First-principles data

LDA predicts that BiSAt (P2₁/m) has a computed min. direct gap of 1.234 eV.
PBEsol predicts that MgAg2SiSe4 (I-42m) has an elastic stiffness constant C33 of 70.03 GPa, an elastic stiffness constant C44 of 19.78 GPa, a Poisson's ratio (Hill) of 0.380, a longitudinal acoustic velocity (polycrystalline average) of 3.933 km s⁻¹, a v_t (polycrystal) of 1.729 km s⁻¹ and an elastic Debye temperature θ_D of 199.9 K.
LDA gives AgSrCO₃F (P-6m2) a lowest q = 0 optical phonon frequency ν_opt (minus sign if imaginary) of -129.5 cm-1.
non-SCC DFTB (tight binding) gives 15R-SiC ((11-20) in-plane biaxial strain of -0.8%) (remark: without LO-TO splitting) a maximum zone-center phonon frequency (no LO-TO splitting) of 855 cm-1. Experimentally, unstrained SiC (15R, R3m) has a highest zone-centre phonon of 965 cm⁻¹ (Raman).
r2SCAN gives CaPt2BP (I4mm) (on the lattice of CaCo2BP) an average distance from each atom to its closest neighbor of 2.256 Å and a mean distance d_avg of the 4 nearest atoms from the Pt site of 2.383 Å.
HSE06 predicts that Ga₂AlBAs₄ (P3m1) (fixed Ga₂AlBP₄ cell) (remark: without LO-TO splitting) has a maximum zone-center phonon frequency (no LO-TO splitting) of 698 cm-1.
r2SCAN gives GaB3N4 (Pm) a lowest q = 0 optical phonon frequency ν_opt (minus sign if imaginary) of 205.2 cm-1.
SevenNet-0 (machine-learned potential) predicts that Rb₂LiIrO₆ (Fm-3m) (remark: without LO-TO splitting) has a maximum zone-center phonon frequency (no LO-TO splitting) of 717 cm-1.
HSE06 gives AlGa3Se4Te2 (Cm) (remark: without LO-TO splitting) a maximum zone-center phonon frequency (no LO-TO splitting) of 398 cm-1.
HSE06+D3 gives N (C222₁) (at 1 gigapascals) a lowest q = 0 optical phonon frequency ν_opt (minus sign if imaginary) of 62.10 cm-1.
PET-OMAD-S (machine-learned potential) predicts that BeCu₂PbSe₄ (I-42m) has an E_form of -0.31 eV atom⁻¹.
HSE06 predicts that Ce3InN (Pm-3m) has a computed energy band gap of 0.00 eV.
r2SCAN gives Ag2Pd3Zn (P4/mmm) a lowest q = 0 optical phonon frequency ν_opt (minus sign if imaginary) of 76.02 cm-1.
SCAN predicts that LaYMo₂N₆ (Pm) (+1.2% [001] uniaxial strain) has a computed min. direct gap of 1.498 eV.
HISS gives YNbN₂ (P6₃/mmc) a computed energy band gap of 0.47 eV.
rVV10 gives Ge₂SnS₃Se₃ (P3m1) an E_form of -0.24 eV atom⁻¹.
AM05 predicts that BaSr₄ (R-3m) has a V/N of 51.3 A^3/atom.
BEEF-vdW predicts that YPt₂Li (I4/mmm) (remark: without LO-TO splitting) has a maximum zone-center phonon frequency (no LO-TO splitting) of 363 cm-1.
HSE06 gives In₃Al₂P₅ (I-4m2) ((001) in-plane biaxial strain of +1%) a computed energy band gap of 2.06 eV. In experiments on In3Al2P5 (alloy, P63mc), the band gap is 2.23 eV (nanostructure, 300 K, photoluminescence).
HSE06 predicts that MgHg₄Se₃Te₂ (R3m) has a computed energy band gap of 0.00 eV.
LDA gives Tl₄Au₄Se₂TeS (Imm2) a V/N of 26.3 A^3/atom.
HSE06 predicts that InB₃Sb₂As₂ (R3m) has a near-Fermi-level density of states (DOS, window half-width ≈ 0.2 eV) of 0.035 states/eV per atom.
PBEsol gives CsCaLaCl6 (P312) an E_form of -2.38 eV atom⁻¹.
r2SCAN+rVV10 predicts that NaInGa₂S₄ (I4/m) has a V/N of 23.0 A^3/atom.